First-principles data

According to OFR2, GaNiPdAu in Pmmm, no. 47 has a volume of 13.9 Å³/atom. At the MACE-MPA-0 (machine-learned potential) level, Ga$_2$ZnIr$_2$Co$_2$Cr in P4mm, no. 99 shows a bulk modulus of 194 GPa. According to HSE06, VRbN$_2$ in Fd$\bar{3}$m, no. 227 has a lattice constant a of 8.211 Å, a density of 3.945 g/cm³ and a mean distance to the nearest neighbour of 2.184 Å. According to r²SCAN, AsNi$_2$GaO$_6$ in R3, no. 146 has a bulk modulus of 209 GPa. At the HSE12s level, V$_2$MgO$_4$ in Cmcm, no. 63 (AFM stacking of FM (010) layers) (remark: doubtful: it includes the strain energy of another functional's geometry) shows an energy relative to the ferromagnetic start of -25.72 meV per V atom. At the r²SCAN level, fluorite-type americium dioxide (+2.25% biaxial strain parallel to (001), zero out-of-plane strain) shows a net moment of 1.67 μB/atom. According to revTPSS, NiZn$_2$Ag$_3$Na$_3$O$_6$ in P31m, no. 157 (remark: doubtful: it includes the strain energy of another functional's geometry) has an energy of formation of -0.72 eV/atom. At the r²SCAN level, In$_2$IrBa in Cmcm, no. 63 (under biaxial strain of +1% in the (001) plane) shows a longest distance from In to its first shell of neighbours of 3.106 Å. According to rVV10, C$_4$H$_4$N$_6$S$_2$ in C2/c, no. 15 (at p = 4 GPa) has a volume of 9.8 Å³/atom. As measured, C4H4N6S2 (C2/c) at ambient pressure has a volume of 11.82 Å³/atom (293 K, diffraction). According to optB88-vdW, CoW$_2$Ta$_2$ in I4/mmm, no. 139 (remark: not the ground state) has a density of states within about 0.2 eV of the Fermi level of 1.020 states/eV per atom, a spin polarisation near the Fermi level of 16.77 % and a largest spin moment on one atom of 0.356 μB. According to GLLB-SC, CH$_3$Cl$_3$Sn in Pnma, no. 62 ([001], [010] shear strain component = +2.4%) has a mean electron mass of 0.87 m_e. At the GGA-PBEsol level, Ti6IrBi in Pm-3 (at 1.5 GPa) shows a density of states within about 0.2 eV of the Fermi level of 1.119 states/eV per atom. At the r²SCAN level, Fe$_2$Y$_4$Cd$_3$ in P2/m, no. 10 (FM ordering) shows a density of states within about 0.4 eV of the Fermi level of 0.682 states/eV per atom, a spin polarisation near the Fermi level of -11.40 % and a largest spin moment on one atom of 2.137 μB. According to r²SCAN, SrAg2AuGa4 in I4/mmm (+1.2% uniaxial strain along [001]) has a density of states within about 0.4 eV of the Fermi level of 0.377 states/eV per atom and a uniaxial stress, positive in tension of 0.402 GPa. At the HSE06 level, LiAgHgSiS4 in Pc (on the lattice of LiAgHgSiSe4) shows a calculated smallest direct gap of 2.054 eV. According to EAM (force field), NiPd$_3$Co$_4$ in Immm, no. 71 has a bulk modulus of 175 GPa. At the PBEsol+D3 level, Ga$_2$Se$_2$Te in I4$_1$md, no. 109 (+1.5% biaxial strain parallel to (001), zero out-of-plane strain) (remark: doubtful: the result may owe much to the strain of another method's geometry) shows a calculated band gap of 1.60 eV. According to r2SCAN+rVV10, Si4H8N2S2 in C2/c (-3% biaxial strain in the (100) plane) has a mean electron mass of 1.73 m_e. According to GFN1-xTB (tight binding), Ni$_2$PdCoSi$_4$ in Pm, no. 6 (+3% biaxial strain parallel to (001), zero out-of-plane strain) has an energy relative to the unstrained cell of 19.36 meV/atom and a mean in-plane stress, positive in tension of 6.852 GPa. At the r2SCAN+D3(BJ) level, carbon ditelluride in Ibam, no. 72 shows a shear modulus (Hill average) of 4.24 GPa, a Young's modulus (Hill average) of 10.68 GPa and a Poisson's ratio (Hill average) of 0.259. At the r²SCAN level, zircon-type lutetium orthovanadate (under uniaxial strain of +0.5% in the [110] direction) shows a mean transverse strain of -0.203 %. According to r²SCAN, Cu$_5$Ni$_3$ in P4mm, no. 99 (under uniaxial strain of +2% in the [110] direction) has a mean transverse strain of -0.676 %. At the MS2 level, Cs$_2$HI in P4/mbm, no. 127 (+1% biaxial strain parallel to (001), zero out-of-plane strain) shows a calculated band gap of 3.39 eV. According to LDA, Ni$_7$V in Fm$\bar{3}$m, no. 225 (remark: doubtful) has a volume of 10.2 Å³/atom. At the GGA-PBEsol level, In3AlSb4 in Fmm2 shows a volume of 33.2 Å³/atom. At the HSE06 level, Cs3TiF6 in I4/mmm shows a largest spin moment on one atom of 0.907 μB. At the rSCAN level, L12 ZrPt3 in Pm-3m shows a density of states within about 0.2 eV of the Fermi level of 0.166 states/eV per atom. According to rev-vdW-DF2, C$_2$HgN$_2$ in I$\bar{4}$2d, no. 122 ([110], [001] shear strain component = +1.5%) (remark: doubtful: it relaxed to a cell whose proportions differ from the given one's by over 8%) has a calculated band gap of 4.34 eV. According to LDA (VWN), Al$_3$AgNiPtZr$_3$ in P$\bar{6}$, no. 174 has a calculated band gap of 0.00 eV. According to GW (G₀W₀@PBE), a sheet of Sn2SeTe has a calculated band gap of 0.61 eV. According to PET-MAD-S 1.6 (machine-learned potential), AgLiRbF$_6$ in P$\bar{3}$1c, no. 163 has an energy of formation of -1.97 eV/atom. At the OFR2 level, uranium iron sulfide (UFeS3) in Cmcm (uniaxial [001] strain of +1.6%) shows a net moment of 0.40 μB/atom.